## Sn2P3O10 [Cm]
DFT-r2SCAN results
remark: doubtful
cell length a: 5.617 angstrom

## trigonal Cu₈Ag [P3̄1m, no. 162], -0.5% [11̄00] uniaxial strain
DFT-r2SCAN results
cell length a: 4.467 angstrom
c-axis length: 6.302 angstrom
density ρ: 9.364 g/cc
nearest-neighbor distance averaged over all atoms: 2.512 angstrom
distance from silver to the closest atom in its first coordination shell: 2.577 angstrom
longest Ag bond length in the first coordination shell: 2.623 angstrom

## triclinic C₄H₆N₄O₃Se₂ [P1̄, no. 2], (100) biaxial strain, ε = -2.4%
r2SCAN+D3(BJ) results
cell length a: 5.565 angstrom
length of lattice vector b: 8.647 angstrom
c-axis length: 9.230 angstrom
density ρ: 2.538 g/cc
nearest-neighbor distance averaged over all atoms: 1.259 angstrom
distance from oxygen to the closest atom in its first coordination shell: 1.235 angstrom

## trigonal HfWS₂Te₂ [P3̄m1, no. 164]
r2SCAN+D3(BJ) results
cell length a: 3.315 angstrom
c-axis length: 28.03 angstrom
density ρ: 8.485 g/cc
nearest-neighbor distance averaged over all atoms: 2.669 angstrom
distance from hafnium to the closest atom in its first coordination shell: 2.898 angstrom
longest Hf bond length in the first coordination shell: 2.899 angstrom

## orthorhombic GaPt₂Sc [Cmcm, no. 63]
DFT-PBEsol results
cell length a: 3.418 angstrom
length of lattice vector b: 10.56 angstrom
c-axis length: 7.199 angstrom
density ρ: 12.91 g/cc
nearest-neighbor distance averaged over all atoms: 2.609 angstrom

## orthorhombic AlAgS₂ [Pna2₁, no. 33], +3% [001] uniaxial strain
DFT-HSE06 results
cell length a: 6.572 angstrom
length of lattice vector b: 7.950 angstrom
c-axis length: 6.652 angstrom
density ρ: 3.802 g/cc
nearest-neighbor distance averaged over all atoms: 2.336 angstrom
distance from silver to the closest atom in its first coordination shell: 2.568 angstrom
experiment: unstrained AlAgS2 (chalcopyrite, I-42d): density 3.94 g/cm³

## SnSi8C [R3m]
DFT-r2SCAN results
cell length a: 3.788 angstrom
c-axis length: 46.89 angstrom
density ρ: 3.038 g/cc
nearest-neighbor distance averaged over all atoms: 2.248 angstrom
distance from silicon to the closest atom in its first coordination shell: 1.885 angstrom
longest Si bond length in the first coordination shell: 2.574 angstrom

## LaAu6Si2 [P4/mmm]
DFT-r2SCAN results
cell length a: 4.443 angstrom
c-axis length: 8.546 angstrom
density ρ: 13.55 g/cc
nearest-neighbor distance averaged over all atoms: 2.662 angstrom
distance from lanthanum to the closest atom in its first coordination shell: 3.256 angstrom
longest La bond length in the first coordination shell: 3.363 angstrom

## orthorhombic HfGeO₄ [Cmmm, no. 65], (100) biaxial strain, ε = -1.2%
DFT-HSE06 results
cell length a: 6.513 angstrom
length of lattice vector b: 6.535 angstrom
c-axis length: 3.003 angstrom
density ρ: 8.188 g/cc
nearest-neighbor distance averaged over all atoms: 1.922 angstrom
distance from oxygen to the closest atom in its first coordination shell: 1.885 angstrom

## cubic TiCd₆O₈ [Fm3̄m, no. 225]
DFT-HSE06 results
cell length a: 9.330 angstrom
density ρ: 6.954 g/cc
nearest-neighbor distance averaged over all atoms: 2.172 angstrom
distance from cadmium to the closest atom in its first coordination shell: 2.333 angstrom
longest Cd bond length in the first coordination shell: 2.358 angstrom

## W2MoS2Se2Te2 [P3m1], -3% biaxial strain in the (0001) plane
r2SCAN+D3(BJ) results
cell length a: 3.220 angstrom
c-axis length: 20.70 angstrom
density ρ: 8.407 g/cc
nearest-neighbor distance averaged over all atoms: 2.536 angstrom
distance from tungsten to the closest atom in its first coordination shell: 2.416 angstrom
longest W bond length in the first coordination shell: 2.516 angstrom

## In2Te3 [Cmc21], +0.5% biaxial strain in the (001) plane
HSE06+D3 results
cell length a: 4.402 angstrom
length of lattice vector b: 21.92 angstrom
c-axis length: 7.132 angstrom
density ρ: 5.910 g/cc
nearest-neighbor distance averaged over all atoms: 2.807 angstrom
distance from tellurium to the closest atom in its first coordination shell: 2.746 angstrom
experiment: unstrained In2Te3 (β, sphalerite, F-43m): density 5.73 g/cm³

## triclinic C₇H₅N₃O₆ [P1̄, no. 2]
HSE06+D3 results
cell length a: 7.711 angstrom
length of lattice vector b: 8.281 angstrom
c-axis length: 8.647 angstrom
density ρ: 1.717 g/cc
nearest-neighbor distance averaged over all atoms: 1.200 angstrom

## Cl [Cmce]
HSE06+D3 results
cell length a: 6.709 angstrom
length of lattice vector b: 4.481 angstrom
c-axis length: 8.387 angstrom
density ρ: 1.867 g/cc
nearest-neighbor distance averaged over all atoms: 1.971 angstrom
distance from chlorine to the closest atom in its first coordination shell: 1.971 angstrom
experiment: a = 6.24, b = 4.48, c = 8.26 Å (113 K, diffraction, on the paper's own axes), density 2030 kg/m³ (solid, solid at low temperature)

## trigonal Sn₃S₂Te₄ [P3m1, no. 156], +3% [112̄0] uniaxial strain
rev-vdW-DF2 results
cell length a: 4.011 angstrom
c-axis length: 18.12 angstrom
density ρ: 6.035 g/cc
nearest-neighbor distance averaged over all atoms: 2.836 angstrom
distance from tellurium to the closest atom in its first coordination shell: 2.920 angstrom
longest Te bond length in the first coordination shell: 2.980 angstrom

## cubic RuTa₁₅ [Pm3̄m, no. 221]
DFT-r2SCAN results
cell length a: 6.575 angstrom
density ρ: 16.45 g/cc
nearest-neighbor distance averaged over all atoms: 2.824 angstrom
distance from ruthenium to the closest atom in its first coordination shell: 2.801 angstrom
longest Ru bond length in the first coordination shell: 2.801 angstrom

## orthorhombic AgCNS, -1% [001] uniaxial strain
DFT-r2SCAN results
cell length a: 6.962 angstrom
length of lattice vector b: 11.27 angstrom
c-axis length: 4.066 angstrom
density ρ: 3.454 g/cc
nearest-neighbor distance averaged over all atoms: 1.541 angstrom
distance from carbon to the closest atom in its first coordination shell: 1.173 angstrom
experiment: AgCNS (Pnnm): a = 7.043, b = 11.219, c = 4.083 Å (diffraction, on the paper's own axes); unstrained AgCNS (C2/c): density 3.746 g/cm³

## ScTaCoSi2 [C2/m], at 4 GPa
DFT-r2SCAN results
cell length a: 9.436 angstrom
length of lattice vector b: 3.848 angstrom
c-axis length: 9.037 angstrom
density ρ: 7.872 g/cc
nearest-neighbor distance averaged over all atoms: 2.386 angstrom
distance from cobalt to the closest atom in its first coordination shell: 2.203 angstrom

## monoclinic Pt₃TaSe₈ [C2/m, no. 12], +0.8% [001] uniaxial strain
r2SCAN+D3(BJ) results
cell length a: 23.49 angstrom
length of lattice vector b: 3.667 angstrom
c-axis length: 6.415 angstrom
density ρ: 8.719 g/cc
nearest-neighbor distance averaged over all atoms: 2.529 angstrom
distance from tantalum to the closest atom in its first coordination shell: 2.575 angstrom

## orthorhombic RuMo₃Nb₄ [Pmmm, no. 47], (001) biaxial strain, ε = +2%
DFT-r2SCAN results
cell length a: 3.262 angstrom
length of lattice vector b: 4.625 angstrom
c-axis length: 8.898 angstrom
density ρ: 9.408 g/cc
nearest-neighbor distance averaged over all atoms: 2.750 angstrom
distance from niobium to the closest atom in its first coordination shell: 2.735 angstrom

## orthorhombic PtCoRhTa [Pmmm, no. 47], +1% [001] uniaxial strain
DFT-PBEsol results
cell length a: 3.723 angstrom
length of lattice vector b: 3.811 angstrom
c-axis length: 3.902 angstrom
density ρ: 16.13 g/cc
nearest-neighbor distance averaged over all atoms: 2.664 angstrom
distance from tantalum to the closest atom in its first coordination shell: 2.664 angstrom

## 27H-SiC, +0.5% [112̄0] uniaxial strain
DFT-HSE06 results
cell length a: 3.075 angstrom
c-axis length: 67.83 angstrom
density ρ: 3.227 g/cc
nearest-neighbor distance averaged over all atoms: 1.882 angstrom
distance from silicon to the closest atom in its first coordination shell: 1.881 angstrom
longest Si bond length in the first coordination shell: 1.891 angstrom
experiment: unstrained SiC (27H, P3m1): a = 3.079, c = 67.996 Å; unstrained SiC (α (6H), P63mc): density 3.2 g/cm³

## monoclinic HgPbTe₂ [C2/m, no. 12], (010) biaxial strain, ε = -1.6%
DFT-r2SCAN results
cell length a: 7.539 angstrom
length of lattice vector b: 13.93 angstrom
c-axis length: 7.550 angstrom
density ρ: 8.760 g/cc
nearest-neighbor distance averaged over all atoms: 2.993 angstrom
distance from tellurium to the closest atom in its first coordination shell: 2.934 angstrom

## triclinic C₁₀H₄Cl₅NO₂S [P1̄, no. 2], -1% [001] uniaxial strain
r2SCAN+D3(BJ) results
cell length a: 6.652 angstrom
length of lattice vector b: 10.61 angstrom
c-axis length: 10.60 angstrom
density ρ: 1.828 g/cc
nearest-neighbor distance averaged over all atoms: 1.343 angstrom
distance from sulfur to the closest atom in its first coordination shell: 1.733 angstrom
experiment: C10H4Cl5NO2S (P-1): a = 6.65, b = 10.787, c = 10.857 Å (single crystal, 293.5 K, single-crystal X-ray diffraction, on the paper's own axes)